First-principles data

PET-MAD-S 1.6 (machine-learned potential) gives Hf2NbC2N (space group I4mm) a bulk modulus of 237 GPa.
PW91 gives AgBiPCl (space group Pmn21) a bulk modulus of 35 GPa.
GGA-PBEsol gives Ru (space group Fm-3m) a bulk modulus of 345 GPa. When Ru (hcp, P63/mmc) is measured, the bulk modulus is 348 GPa (powder, 300 K, diamond-anvil cell x-ray diffraction).
PET-MAD-S 1.6 (machine-learned potential) gives InGa2P2Sb (space group P3m1) a bulk modulus of 59 GPa.
DFT-LDA gives BC8 Si a bulk modulus of 89 GPa. In the lab, Si (Ia-3) shows a bulk modulus of 117 GPa (Si-III (bc8), pressure derivative fixed at 5, compression).
GFN1-xTB (tight binding) gives GaAl5P3As3 (space group P3m1) a bulk modulus of 67 GPa.
PBE+D3(BJ) predicts that BiTaBr8 (space group P2/m) has a bulk modulus of 15 GPa.
rigid-ion Morse (force field) gives MgCo7O8 (space group P3m1) (remark: not the ground state) a bulk modulus of 117 GPa.
PET-OMAD-S+D3(BJ) (machine-learned potential) gives ordered AlAs0.5Sb0.5 (space group P-4m2) a bulk modulus of 62 GPa.
GGA-PBEsol predicts that γ-VH2 (space group Fm-3m) has a bulk modulus of 191 GPa.
MACE-MPA-0 (machine-learned potential) gives cubic BaPbO3 a bulk modulus of 97 GPa.
GGA-PBE predicts that Al3AsSb2 (space group Imm2) has a bulk modulus of 54 GPa.